{"formula": "Cd2HgZn2S5", "sg": "R3m, rhombohedral", "xc": "DFT (PBEsol)", "cell volume per atom [A^3/atom]": 23}
{"formula": "CsLaSeTe", "sg": "R3m, rhombohedral", "xc": "PET-OMat-S (machine-learned potential)", "G_VRH [GPa]": 14.92, "E_Hill [GPa]": 37.75, "elastic stiffness c11 [GPa]": 48.89, "elastic stiffness c12 [GPa]": 15.65, "elastic stiffness c13 [GPa]": 16.70, "elastic stiffness c33 [GPa]": 44.90}
{"formula": "Sc3ZrSn2", "sg": "P-4m2, tetragonal", "xc": "DFT (r2SCAN)", "cell volume per atom [A^3/atom]": 24}
{"formula": "α-GeTe", "case": "at 2 GPa", "xc": "DFT (PBEsol)", "remark": "doubtful", "lattice thermal conductivity at 300 K, averaged over x, y and z [W m⁻¹ K⁻¹]": 5.725, "κL perpendicular to c at 300 K [W m⁻¹ K⁻¹]": 5.893, "isotopically pure lattice thermal conductivity κ_pure at 300 K, averaged over x, y and z [W m⁻¹ K⁻¹]": 5.855, "measured": "GeTe (R3m) at ambient pressure: thermal conductivity = 7 W/(m K) (300 K), thermal conductivity = 4.4 W/(m K)"}
{"formula": "Ga2AlAs3", "sg": "I-4m2, tetragonal", "case": "-1% biaxial strain in the (001) plane", "xc": "hybrid DFT (HSE06)", "remark": "doubtful: the k-mesh, or the interpolation on it, may be too coarse", "theoretical energy gap [eV]": 1.9}
{"formula": "KCdYF6", "sg": "P312, trigonal", "xc": "hybrid DFT (HSE06)", "lowest Γ-point phonon frequency excluding acoustic modes (imaginary reported as negative) [cm-1]": 63.70}
{"formula": "InGa3As3Sb", "sg": "Pm", "xc": "DFT (r2SCAN)", "lowest Γ-point phonon frequency excluding acoustic modes (imaginary reported as negative) [cm-1]": 44.59}
{"formula": "ZrReSn2S8", "sg": "C2/m, monoclinic", "xc": "DFT (PBEsol)", "near-Fermi-level density of states (DOS, window half-width ≈ 0.4 eV) [states/eV per atom]": 0.491, "G_VRH [GPa]": 22.21, "E_Hill [GPa]": 54.82, "νH": 0.234, "polycrystalline longitudinal elastic wave velocity vl [km s⁻¹]": 3.667, "shear sound speed (polycrystalline) [km s⁻¹]": 2.161}
{"formula": "α-cristobalite GeO2", "sg": "P41212, tetragonal", "case": "-0.5% biaxial strain in the (100) plane", "xc": "HSE06+BSE", "Eb (lowest direct exciton) [eV]": 0.891, "589 nm refractive index with excitonic contributions included": 1.791, "measured": "unstrained GeO2 (quartz, P3121): refractive index = 1.735"}
{"formula": "half-Heusler HfRhBi", "xc": "DD-PBE0", "theoretical lowest direct bandgap [eV]": 0.454}
{"formula": "ordered Hf0.5Zr0.5B2", "sg": "Pmmm, orthorhombic", "case": "1 + 1 superlattice", "xc": "MS2", "theoretical energy gap [eV]": 0.0}
{"formula": "BaPdAgZn", "sg": "R3m, rhombohedral", "xc": "DFT (r2SCAN)", "D_calc [g/cm3]": 6.979, "average nearest-neighbour interatomic distance [Å]": 2.811, "cell length a [Å]": 4.513, "lattice parameter c [Å]": 16.87, "mean distance between the zinc site and the 6 closest atoms [Å]": 2.660}
{"formula": "PtCoSi", "sg": "F-43m", "xc": "DFT (PBEsol)", "elastic stiffness c44 [GPa]": 60.83, "unscreened plasma energy averaged over polarisation directions [eV]": 6.004, "ρ × λ (directional average) [10⁻¹⁶ Ω m²]": 8.852, "νH": 0.340, "polycrystalline longitudinal elastic wave velocity vl [km s⁻¹]": 5.314, "shear sound speed (polycrystalline) [km s⁻¹]": 2.615}
{"formula": "Au5Si", "sg": "P-62m, hexagonal", "xc": "DFT (LDA)", "near-Fermi-level density of states (DOS, window half-width ≈ 0.2 eV) [states/eV per atom]": 0.343}
{"formula": "HfSnPtSeS5", "sg": "P1", "xc": "DFT (r2SCAN)", "remark": "doubtful", "directional harmonic mean hole mass ⟨1/mh*⟩⁻¹ [m0]": 1.186}
{"formula": "HfTi3S3Se5", "sg": "P3m1, trigonal", "xc": "r²SCAN+D3(BJ)", "formation energy [eV/atom]": -1.5}
{"formula": "SbGa2Al3As6", "sg": "P3m1, trigonal", "xc": "PET-OMat-S (machine-learned potential)", "formation energy [eV/atom]": -0.3}
{"formula": "Ga2BAs3", "sg": "Imm2, orthorhombic", "xc": "TPSS", "remark": "doubtful: it includes the strain energy of another functional's geometry", "formation energy [eV/atom]": -0.1}
{"formula": "wurtzite CdTe", "sg": "P63mc, hexagonal", "case": "at 4 GPa", "xc": "Stillinger-Weber (force field)", "cell volume per atom [A^3/atom]": 31, "measured": "CdTe (F-43m) at ambient pressure: volume = 34.01 Å³/atom (diffraction)"}
{"formula": "HfGe", "sg": "P63/mmc, hexagonal", "xc": "TM", "cell volume per atom [A^3/atom]": 19}
{"formula": "SrPb5S6", "sg": "C2/m, monoclinic", "xc": "hybrid DFT (HSE06)", "cell volume per atom [A^3/atom]": 27}
{"formula": "VPd2Au", "sg": "P4/mmm, tetragonal", "case": "-1.5% uniaxial strain along [100]", "xc": "HISS+SOC", "cell volume per atom [A^3/atom]": 15}
{"formula": "Si7C", "sg": "P-4m2", "case": "+0.5% biaxial strain in the (001) plane", "xc": "GFN1-xTB (tight binding)", "remark": "doubtful: the gap is so narrow that the bands may be crossed or inverted", "theoretical lowest direct bandgap [eV]": 0.032}
{"formula": "NaB2NbO6", "sg": "R-3, rhombohedral", "xc": "N12", "remark": "without LO-TO splitting", "top zone-centre optical mode [cm-1]": 1245}